First-principles data

YNbO₄ (yttrium niobate) (P2/c) was studied in DD-r2SCANH, where its calculated band gap E_g equals 5.80 eV. In experiments on YNbO4 (C2/c), the optical gap is 4.4 eV (luminescence excitation spectrum).

Heusler GaNi₂Ta was studied in PBEsol, where its cell volume per atom equals 12.9 Å³ per atom. As measured, it has a volume of 13.05 Å³/atom (diffraction).

Ni5Ag (P4/mmm) (on the lattice of Pd5Ag) was studied in r2SCAN (remark: doubtful: a control may not isolate what it is meant to, or may not be quite as described), where its softest optical mode frequency at q = 0 (negative if unstable) equals -63.59 cm-1.

Within HISS, Al₄CdP₄Te (R3m) (+2% strain along [11-20], no Poisson relaxation) is found to have a calculated band gap E_g of 1.06 eV.

Within PBEsol, Al₂Cs₂P₂S (C2/m) (+2% biaxial strain parallel to (001), zero out-of-plane strain) (remark: without LO-TO splitting) is found to have a highest-frequency Γ mode without LO–TO splitting of 412 cm-1.

HgAg2SiS4 (I-42m) was studied in vdW-DF-C09, where its m_h* (harmonic average over directions) equals 1.120 mₑ.

TiSnPtSe6 (P312) was studied in optB88-vdW (remark: without LO-TO splitting), where its highest-frequency Γ mode without LO–TO splitting equals 220 cm-1.

Within PBEsol, intermetallic Sc₅Co₄Ni (P4/mmm) (ε_[100] = +0.8%, uniaxial) is found to have a cell volume per atom of 14.7 Å³ per atom.

the calcium lanthanum tantalum oxide Ca₂LaTaO₆ (R-3) was studied in r2SCAN, where its cell volume per atom equals 14.5 Å³ per atom.

SnSiGe₂ (Pmm2) (-2.4% strain along [100], no Poisson relaxation) was studied in TPSS, where its energy relative to the unstrained structure equals 5.041 meV/atom and its applied uniaxial stress (σ > 0 for tension) equals -2.831 GPa.

Within r2SCAN, the cesium silver yttrium chloride Cs₂AgYCl₆ (Fm-3m) is found to have a calculated band gap E_g of 4.41 eV.

the yttrium gallium nitride Y₃GaN (Pm-3m) was studied in r2SCAN+SOC, where its cell volume per atom equals 21.2 Å³ per atom.

the scandium indium gallium nitride Sc₂InGaN₄ (P3m1) (ε_[0001] = +0.8%, uniaxial) was studied in GW (G₀W₀@r2SCAN), where its calculated band gap E_g equals 2.45 eV.

trigonal barium disilicide (P-3m1) (+1.5% biaxial strain parallel to (0001), zero out-of-plane strain) was studied in HSE06, where its calculated band gap E_g equals 0.00 eV. Experiment gives unstrained BaSi2 (orthorhombic BaSi2 type, Pnma) a band gap of 1.3 eV (300 K, indirect).

Within HSE06, the strontium gold antimonide SrAuSb (P-6m2) (+1.6% strain along [11-20], no Poisson relaxation) is found to have a density of states within about 0.2 eV of the Fermi energy of 0.053 states/eV per atom, an energy relative to the unstrained structure of 2.772 meV/atom and an applied uniaxial stress (σ > 0 for tension) of 1.966 GPa.

Within PET-MAD-S 1.6 (machine-learned potential), the strontium copper indium germanide SrCuIn₂Ge (I4mm) (keeping the SrAuIn₂Ge lattice) (remark: without LO-TO splitting) is found to have a highest-frequency Γ mode without LO–TO splitting of 180 cm-1.

Within LDA, In₂Ga₄As₅Sb (P3m1) is found to have a calculated band gap E_g of 0.00 eV.

Within HISS, the strontium nickel silicide SrNiSi (P4/nmm) is found to have a density of states within about 0.2 eV of the Fermi energy of 0.544 states/eV per atom.

AlAgSiS₄ (I-4) was studied in N12, where its ε(0) equals 7.5.

rock-salt InN (Fm-3m) (+4.5% shear strain between [110] and [001]) was studied in HSE06 (remark: without LO-TO splitting), where its highest-frequency Γ mode without LO–TO splitting equals 280 cm-1. Experimentally, InN (F-43m) has a highest zone-centre phonon of 457 cm⁻¹ (film, Raman scattering).

WMoO6 (R3m) (+2% uniaxial strain along [0001]) was studied in r2SCAN, where its calculated band gap E_g equals 2.40 eV.

TiIrPt2 (P4/mmm) was studied in HSE06, where its calculated band gap E_g equals 0.00 eV.

PInO₃ (Cmc2₁) was studied in r2SCAN+D3(BJ)-ATM, where its formation energy per atom equals -1.96 eV per atom.

Within r2SCAN, the magnesium zinc selenide MgZn₅Se₆ (P3m1) is found to have a m_h* (harmonic average over directions) of 0.377 mₑ.

Within SevenNet-l3i5+D3(BJ) (machine-learned potential), Na3LiSe2 (P-4m2) is found to have a C44 of 12.77 GPa, a Voigt-Reuss-Hill Poisson ratio ν_VRH of 0.279, an aggregate compressional wave velocity V_P of 4.102 km s⁻¹, a transverse wave speed c_T in a polycrystalline solid of 2.273 km s⁻¹ and a θ_D from elastic constants of 263.9 K.

Within r2SCAN+SOC, intermetallic Au₅InAl₄ (P4/mmm) is found to have a cell volume per atom of 17.1 Å³ per atom.

Co3InN (Pm-3m) was studied in MACE-MPA-0 (machine-learned potential), where its cell volume per atom equals 11.3 Å³ per atom.

Within PBEsol, SbAsBi6 (R3m) is found to have a G_Hill of 16.72 GPa, a Hill Young's modulus E_H of 43.93 GPa, a Voigt-Reuss-Hill Poisson ratio ν_VRH of 0.314, an aggregate compressional wave velocity V_P of 2.584 km s⁻¹, a transverse wave speed c_T in a polycrystalline solid of 1.346 km s⁻¹ and a θ_D from elastic constants of 140.3 K.

Within HSE06, Al₃In₂As₂Sb₃ (R3m) (ε_biax = -3% in the (0001) plane) is found to have an out-of-plane strain normal to (0001) of 1.682 %.

Within PET-OMat-S (machine-learned potential), Al₅GaP₅Sb (P3m1) (remark: without LO-TO splitting) is found to have a highest-frequency Γ mode without LO–TO splitting of 451 cm-1.

the magnesium cadmium zinc oxide Mg₂CdZnO₄ (P4mm) was studied in PBEsol, where its electron effective mass m* equals 0.25 mₑ.

Al₂Au₂Se₃S (Pm) was studied in rVV10, where its formation energy per atom equals -0.60 eV per atom.